Within WC, tetragonal Ba-Sr-Cu compound BaSr2Cu (P4mm) (remark: doubtful) is found to have a Fermi-surface average of v_F of 2.649 10⁵ m/s.
BiInSb2Se6 (Cm) was studied in rVV10, where its effective mass of electrons equals 0.24 mₑ.
Within HSE06, tetragonal Cu2ZnBr4 (copper zinc bromide) (P-42m) is found to have a cell parameter a of 5.763 Å, a cell length c of 5.561 Å, a theoretical density of 4.605 g/cm3, an average nearest-neighbor distance of 2.454 Å, a shortest Br–X distance (X in the first shell) of 2.441 Å and a first-shell Br bond distance (max.) of 2.484 Å.
hexagonal zirconium ruthenium phosphide was studied in AM05 (remark: doubtful: the average over energy may be far from the value at the Fermi level itself, and can even change the other way), where its DOS near E_F (about ±0.2 eV) equals 0.634 states/eV per atom.
monoclinic RbFeTe2 (rubidium iron telluride) (C2/c) was studied in r2SCAN+rVV10 (remark: doubtful: it includes the strain energy of another functional's geometry), where its E_form equals -0.6 eV atom⁻¹.
Within PBEsol+D3, rhombohedral BaCaS2 (barium calcium sulfide) (R-3m) (lattice parameters set to SrCaS2 values) is found to have a calculated energy band gap of 1.6 eV.
VMnZn (I4mm) was studied in RPA@r2SCAN, where its E_form equals -0.1 eV atom⁻¹.
Within HSE06+D3(BJ), trigonal Sn2HfS3Se3 (P3m1) is found to have a single-crystal elastic constant C13 of 14.59 GPa, a single-crystal elastic constant C33 of 44.70 GPa, a single-crystal elastic constant C44 of 13.84 GPa and a Poisson's ratio (Voigt–Reuss–Hill average) of 0.233.
Within PBEsol, orthorhombic ZrTiPbO2 (zirconium titanium lead oxide) (Cmcm) is found to have a net magnetization of 0.1 μB/atom.
rhombohedral NiPt3As8 (nickel platinum arsenide) (R-3) was studied in SevenNet-l3i5 (machine-learned potential), where its E_form equals -0.5 eV atom⁻¹.
monoclinic Sn2In2Te5 (tin indium telluride) (Cm) was studied in r2SCAN, where its average distance from the In site to its 6 nearest neighbors equals 3.056 Å.
Within HSE06, orthorhombic Li-Ga compound Li2Ga (Cmcm) is found to have an E_form of -0.3 eV atom⁻¹. As measured, it has a formation enthalpy of -73.8 kJ/mol (by direct reaction calorimetry).
Within r2SCAN+D4, K2HOCl (P21/m) (+2% uniaxial strain along [001]) is found to have a cell volume per atom of 21 Å3/atom.
Within LDA, trigonal CsMgRhCl6 (cesium magnesium rhodium chloride) (P312) (remark: doubtful) is found to have an effective mass of electrons of 4.44 mₑ.
rhombohedral GaAlPAs (R3m) (uniaxial strain ∥ [0001]: -1%) was studied in PBEsol, where its cell volume per atom equals 21 Å3/atom.
Within mBEEF, orthorhombic iron monoboride (Cmcm) ((001) in-plane biaxial strain of +2.4%) is found to have a cell volume per atom of 8 Å3/atom. When unstrained FeB (Pnma) is measured, the volume is 8.23 Å³/atom (300 K, diffraction).
tetragonal VCuN (vanadium copper nitride) (P4/nmm) (under 12 GPa pressure) was studied in PBEsol (remark: without LO-TO splitting), where its highest phonon wavenumber at q = 0 (without LO–TO splitting) equals 633 cm^-1.
monoclinic K2Tl3InI6 (potassium thallium indium iodide) (C2) was studied in PBEsol (remark: without LO-TO splitting), where its highest phonon wavenumber at q = 0 (without LO–TO splitting) equals 115 cm^-1.
monoclinic Cs2Na3LiF6 (cesium sodium lithium fluoride) (C2) was studied in PBEsol+D3(BJ) (remark: doubtful: it includes the strain energy of another functional's geometry), where its E_form equals -2.8 eV atom⁻¹.
trigonal Ni-Cu-In compound NiCu3In2 (P-3m1) was studied in HSE06, where its cell volume per atom equals 15 Å3/atom.
Within HISS, tetragonal Zr-Ti-Pd compound ZrTi2Pd (P4/mmm) is found to have a calculated energy band gap of 0.0 eV.
tetragonal Na2CsNbO4 (sodium cesium niobium oxide) (I-42m) ((001) in-plane biaxial strain of -2%) was studied in r2SCAN, where its E_strained − E_unstrained equals 4.253 meV per atom and its mean in-plane normal stress in the tension-positive convention equals -1.911 GPa.
CuZnIn2 (P63/mmc) was studied in PET-OMAD-S (machine-learned potential), where its cell volume per atom equals 19 Å3/atom.
Within r2SCAN, trigonal GaSbNP (P3m1) is found to have a cell volume per atom of 19 Å3/atom.
Within GLLB-SC, MgCN2 (R-3m) (remark: doubtful: the differences between the cells may be largely numerical noise or rounding) is found to have an effective mass of electrons of 1.14 mₑ.
Within SevenNet-0 (machine-learned potential), cubic Nb-Hg compound Nb3Hg (Pm-3n) is found to have a K_0 of 178 GPa.
tetragonal BaVNiAs2 (barium vanadium nickel arsenide) (I-4m2) (lattice parameters set to BaVNiP2 values) was studied in PBEsol, where its lowest zone-centre optic mode frequency (negative when imaginary) equals 106.5 cm^-1.
Within PBEsol, trigonal MgZn2S2Se (P3m1) is found to have a cell volume per atom of 21 Å3/atom.
EuC2 (I4/mmm) (+3% biaxial strain in the (001) plane) was studied in r2SCAN (remark: doubtful: the average over energy may be far from the value at the Fermi level itself, and can even change the other way), where its DOS near E_F (about ±0.2 eV) equals 1.693 states/eV per atom, its Fermi-surface average of v_F equals 0.670 10⁵ m/s and its DOS spin polarization near E_F equals 94.34 %.
Within r2SCAN, tetragonal Li2TlGaSe4 (lithium thallium gallium selenide) (I-4) is found to have an E_form of -0.9 eV atom⁻¹.
tetragonal potassium metaborate (I-42d) was studied in HSE06, where its calculated energy band gap equals 8.2 eV.
Within r2SCAN, tetragonal La-Ag-Mg-In compound LaAgMgIn4 (P4/mmm) is found to have a theoretical density of 6.823 g/cm3, an average nearest-neighbor distance of 2.998 Å, a cell parameter a of 4.865 Å, a cell length c of 7.509 Å, an avg. distance from In to its 11 NNs of 3.251 Å and an avg. distance from Mg to its 11 NNs of 3.326 Å.